Calculated properties

Tl2MnSiTe4 (I-42m, tetragonal) was studied in MS-B86bl (remark: doubtful: it includes the strain energy of another functional's geometry), where its formation energy equals -0.26 eV per atom.

Within DFT (r2SCAN), MnFe6Ge (P-6m2, hexagonal) (+2.4% uniaxial strain along [11-20]) is found to have a volume per atom of 12.2 Å^3/atom.

Within rMS-RPBEl, ScTi3Bi2P2 (P-6m2, hexagonal) (P3m1 order with 28% unlike pairs) (remark: doubtful: a label or description may not fit the structure that was computed) is found to have a DOS within ~0.4 eV of E_F of 0.619 states/eV per atom.

Sc3Fe2Au (P4/mmm, tetragonal) was studied in DFT (PBEsol), where its single-crystal elastic constant C44 equals 44.34 GPa, its Poisson's ratio (Voigt–Reuss–Hill average) equals 0.326, its polycrystalline longitudinal sound velocity equals 4.971 km/s, its aggregate shear-wave velocity V_S equals 2.527 km/s and its Debye temperature derived from elastic moduli equals 335.8 K.

Within DFT-LDA, MnRhCl6 (C2, monoclinic) (spins 120° spiral) is found to have a magnetization M of 0.00 μ_B/atom.

C3H7NO2 (P-1) (at 2 GPa) was studied in LC-ωPBE, where its calculated energy band gap equals 13.41 eV.

Within hybrid DFT (HSE06), TlSe-type InGaSe2 is found to have a formation energy of -0.57 eV per atom.

1T-TiSe2 (+0.75% uniaxial strain along [1-100]) was studied in MS2, where its R at 589 nm equals 38.68 %, its RI at 589 nm equals 2.054, its optical extinction coefficient at a wavelength of 589 nm equals 2.018, its RI at 193 nm equals 1.052 and its optical extinction coefficient at a wavelength of 193 nm equals 1.584. When unstrained TiSe2 (P-3m1) is measured, the refractive index is 5.92.

Within DFT (PBEsol), Gd3RuO7 (Cmcm) (-0.75% biaxial strain in the (010) plane) is found to have a maximum atom-resolved spin moment of 6.796 μB, a strain energy of 1.729 meV/atom and an average in-plane normal stress (+ tensile, − compressive) of -2.600 GPa.

Within HISS, SrMg2Cd2 (I4/mmm) is found to have a DOS within ~0.2 eV of E_F of 0.510 states/eV per atom, a single-crystal elastic constant C11 of 25.20 GPa, a single-crystal elastic constant C12 of 39.82 GPa, a single-crystal elastic constant C13 of 29.50 GPa, a single-crystal elastic constant C33 of 54.72 GPa and a single-crystal elastic constant C44 of 23.75 GPa.

Within hybrid DFT (HSE06), SnAs4Se7 (P-3m1, trigonal) (+2.4% uniaxial strain along [11-20]) is found to have a calculated lowest direct band-gap energy E_dir of 0.526 eV.

CaSn2Zn3O6 (P4mm, tetragonal) was studied in r2SCAN+D3(BJ), where its DOS within ~0.4 eV of E_F equals 0.028 states/eV per atom.

Within SCAN+rVV10, C22F14 (C2/m, monoclinic) is found to have a calculated lowest direct band-gap energy E_dir of 2.403 eV. Measurements on C22F14 (P21/c) find a band gap of 2.5 eV (film, 10 nm).

Hf3ZrO8 (P-4m2, tetragonal) (-3% biaxial strain in the (110) plane) was studied in DFT (r2SCAN), where its calculated energy band gap equals 4.65 eV.

TiPtGe2 (Pmc21) (-3% uniaxial strain along [010]) was studied in PET-OMat-S (machine-learned potential) (remark: doubtful: it relaxed to a cell whose proportions differ from the given one's by over 8%), where its strain energy equals 3.447 meV/atom and its uniaxial tensile stress (negative in compression) equals -1.855 GPa.

Ru7Co (Fm-3m, cubic) (+0.8% biaxial strain in the (001) plane) was studied in hybrid DFT (HSE06), where its DOS within ~0.2 eV of E_F equals 0.798 states/eV per atom, its strain energy equals 3.154 meV/atom and its average in-plane normal stress (+ tensile, − compressive) equals 4.727 GPa.

Within PET-OMat-S (machine-learned potential), Ta4RhFe3 (P4/mmm, tetragonal) is found to have a bulk modulus K of 211 GPa.

Within DFT (PBEsol), Na3Ca3Sb2Bi (P-62m) (remark: without LO-TO splitting) is found to have a highest phonon wavenumber at q = 0 (without LO–TO splitting) of 223 cm-1.

Mg2Pt4B (Cmmm, orthorhombic) (at 12 GPa) was studied in PET-OMAD-S (machine-learned potential), where its volume per atom equals 13.8 Å^3/atom.

Ge5C7 (Cm, monoclinic) (-1.2% biaxial strain in the (001) plane) was studied in rSCAN, where its DOS within ~0.4 eV of E_F equals 0.172 states/eV per atom.

C6H8As2O4S (P2_1/m, monoclinic) was studied in HSE12, where its calculated lowest direct band-gap energy E_dir equals 2.126 eV.

Sr4PdAu3 (Pmm2) (-0.75% uniaxial strain along [001]) was studied in DFT (r2SCAN), where its d_max from Au to its first coordination shell equals 3.324 Å and its average lateral strain equals 0.235 %.

Within DFT (r2SCAN), SrCd4O5 (C2/m) (on the lattice of SrCa4O5) is found to have a calculated lowest direct band-gap energy E_dir of 0.798 eV.

C22H12S4 (P-1) (at 1 GPa) was studied in HSE06+D3, where its d_max from S to its first coordination shell equals 1.739 Å and its volumetric change equals -6.822 %.

FeNiSe (P-3m1) was studied in rev-vdW-DF2, where its magnetization M equals 0.90 μ_B/atom.

In2Al10AsP7Sb4 (Cm) was studied in SevenNet-0 (machine-learned potential), where its Debye temperature derived from elastic moduli equals 287.6 K.

Within DFT (r2SCAN), B2 InTe is found to have a volume per atom of 28.8 Å^3/atom. When InTe (Fm-3m) is measured, the volume is 29.22 Å³/atom (diffraction).

CoIrSi4 (P4/mmm, tetragonal) was studied in PET-OMat-S (machine-learned potential), where its single-crystal elastic constant C44 equals 63.16 GPa, its Poisson's ratio (Voigt–Reuss–Hill average) equals 0.362, its polycrystalline longitudinal sound velocity equals 5.769 km/s, its aggregate shear-wave velocity V_S equals 2.684 km/s and its Debye temperature derived from elastic moduli equals 371.5 K.

Zr3GeO8 (I-42m, tetragonal) (at 1.5 GPa) was studied in DFT (PBEsol), where its volume per atom equals 10.8 Å^3/atom. Experiment gives Zr3GeO8 (I-42m) at ambient pressure a volume of 10.91 Å³/atom (diffraction).

Within TM, W2Ge (P-31m) is found to have a volume per atom of 18.3 Å^3/atom.

Within vdW-DF, Mg2Zn5O7 (Imm2, orthorhombic) (Imm2 order with 43% unlike pairs) is found to have a relative energy taking the Imm2 atomic ordering with 29% unlike-species pairs as zero of -4.485 meV/atom.

NbRhNi2 (P4/mmm, tetragonal) was studied in hybrid DFT (HSE06), where its bulk modulus K equals 247 GPa.